PBE predicts that Co3PdSi4 in R3 has a density of states within about 0.2 eV of the Fermi level of 0.424 states/eV per atom.
optB88-vdW gives trigonal NbSnS4 in P-3m1, trigonal (remark: without LO-TO splitting) a top optical phonon of 358 cm-1.
PET-OMAD-S (machine-learned potential) predicts that rhombohedral Zr2MoNb2N5 in R3m, rhombohedral has a volume of 11 Å³/atom.
PBEsol predicts that CSi7 in I-42m has a volume of 17 Å³/atom.
PET-OMat-S (machine-learned potential) predicts that CsGa7 in R-3m (+2% uniaxial strain along [0001]) has an energy relative to the unstrained cell of 1.907 meV/atom and a uniaxial stress, positive in tension of 1.176 GPa.
HSE06 gives monoclinic ScSbSeTe2 in P2_1/m, monoclinic (-3% biaxial strain in the (001) plane) a calculated band gap of 1.3 eV.
PBEsol gives rhombohedral GaAlAsSb in R3m, rhombohedral (-2% biaxial strain in the (10-10) plane) a lattice constant c of 20.09 Å, a density of 4.857 g/cm³, a mean distance to the nearest neighbour of 2.489 Å, a shortest distance from As to its first shell of neighbours of 2.445 Å, a longest distance from As to its first shell of neighbours of 2.515 Å and a strain normal to the (10-10) plane of 1.367 %.
PBEsol gives cubic Nb6InPb in Pm-3, cubic (-3% biaxial strain in the (001) plane) a density of 10.24 g/cm³, a mean distance to the nearest neighbour of 2.618 Å, a shortest distance from In to its first shell of neighbours of 2.884 Å, a longest distance from In to its first shell of neighbours of 2.982 Å and a strain normal to the (001) plane of 3.199 %.
Tersoff (force field) predicts that hexagonal diamond Si in P63/mmc (remark: without LO-TO splitting) has a top optical phonon of 536 cm-1. Experiment gives it a highest zone-centre phonon of 516 cm⁻¹ (4-layer polytype, powder, Raman at room temperature).
r2SCAN gives trigonal InGa3Se4 in P3m1, trigonal a mean electron mass of 0.12 m_e.
PBEsol gives monoclinic Zr2Ta5C7 in C2/m, monoclinic (-0.8% uniaxial strain along [001]) a volume of 11 Å³/atom.
r2SCAN predicts that tetragonal CsO2 in I4/mmm (+2% biaxial strain in the (001) plane) has a volume of 24 Å³/atom. When unstrained CsO2 (I4/mmm) is measured, the volume is 24.55 Å³/atom (diffraction).
r2SCAN+D3(BJ) gives GaS in P-6m2 a mean electron mass of 0.50 m_e.
PBEsol predicts that orthorhombic FeNiB in Fmmm, orthorhombic (+3% uniaxial strain along [001], other dimensions held) has a mean distance to the nearest neighbour of 2.123 Å, a shortest distance from Fe to its first shell of neighbours of 2.185 Å and a longest distance from Fe to its first shell of neighbours of 2.718 Å.
PET-MAD-S 1.6 (machine-learned potential) predicts that rhombohedral LuInGa2O6 in R3, rhombohedral (-1.6% biaxial strain in the (0001) plane) has an energy relative to the unstrained cell of 7.079 meV/atom and a mean in-plane stress, positive in tension of -6.382 GPa.
MACE-MPA-0 (machine-learned potential) gives rhombohedral Li2Si in R-3m, rhombohedral a volume of 17 Å³/atom.